Calculated properties

compound & space group & system & expt. & functional & result \\
\hline
cadmium(II) iodide & R-3m, #166 & - & CdI2 (P3m1): volume = 35.47 Å³/atom (diffraction) & r2SCAN+D3(BJ) & V/N 36.3 Å³/atom \\
ScGe2SbSe5 & P3m1, #156 & +3% axial strain along [1-100] at fixed cross-section & - & optB88-vdW & calculated band gap 0.66 eV \\
high-temperature Ru2Ge3 & - & - & - & PW91 & harmonic mean of the directional hole effective masses 0.284 mₑ \\
niobia & Cmmm, #65 & +1% uniaxial strain parallel to [001] & unstrained Nb2O5 (C2/c): volume = 11.91 Å³/atom (diffraction) & DFT (r2SCAN) & V/N 13.9 Å³/atom \\